PBEsol with the coupling to phonons gives NaPo (space group P63/mmc, #194) a linear specific heat coefficient of 4.35 mJ/(mol K²).
DFT-PBEsol gives Cu2SrGe2 (space group I4/mmm, #139) a phonon-limited resistivity along the most conductive direction at 300 K of 7.67 μΩ-cm, a maximum-to-minimum directional resistivity ratio of 1.80, a Ziman resistivity ρe-ph at T = 77 K of 1.93 μΩ-cm, a phonon-limited (1/ρ)(dρ/dT) at T = 300 K of 0.355 % per K, an electron momentum relaxation time at 300 K (Drude model) of 13.2 fs and a plasma frequency (PBEsol) of 5.84 eV.
DFT-HSE06 gives InLi4NaO4 (space group C2/m, #12) a computed band gap Eg of 4.8 eV.
DFT-PBEsol gives Al6Si4Sb (space group R-3c) a magnetic moment of 0.0 μB/atom.
DFT-r2SCAN gives Zn2Si2O11P2 (space group C2, #5) a density of 2.91 g cm⁻³, a ΔE vs. competing phases of 17 meV per atom and a cohesive energy per atom of 5.42 eV atom⁻¹.
DFT-HSE06 gives ZnGeCl4 (space group P21/c, #14) a computed band gap Eg of 4.7 eV.
DFT-r2SCAN gives Th7YC (space group R3m, #160) a magnetic moment of 0.0 μB/atom.
DFT-r2SCAN predicts that BeNaSi (space group P4/nmm, #129) has an E_form of 0.1 eV atom⁻¹.
DFT (LDA) predicts that ZnC2 (space group P-3m1) has an atomic volume of 11 Å³/atom.
r²SCAN+rVV10 predicts that IrThY3Br5 (space group Cm, #8) has a density of 5.91 g cm⁻³, a ΔE vs. competing phases of 39 meV per atom, a cohesive energy per atom of 5.10 eV atom⁻¹ and a N(EF) of 0.53 per eV per atom.
DFT-r2SCAN gives CuLuSrTe3 (space group Cmcm, #63) (remark: without LO-TO splitting) a top zone-centre optical mode of 152 cm-1.
DFT-r2SCAN predicts that AlSc3O (space group Pm-3m, #221) has a r2SCAN electron-phonon resistivity at 300 K in the lowest-resistivity direction of 31.52 μΩ-cm.
DFT-HSE06 predicts that U2HgO7 (space group R3m, #160) has a computed lowest direct bandgap of 3.32 eV.
r²SCAN+rVV10 gives TaInAg2Te4 (space group I-42m, #121) an atomic volume of 34 Å³/atom.
When CsGeSe3 (Pna21) is measured, the volume is 34.02 Å³/atom (293 K, diffraction). r²SCAN+rVV10 gives CsGeSe3 (space group C2/c, #15) an atomic volume of 34 Å³/atom.
DFT-PBEsol predicts that ReNb3 (space group Immm, #71) has an atomic volume of 17 Å³/atom.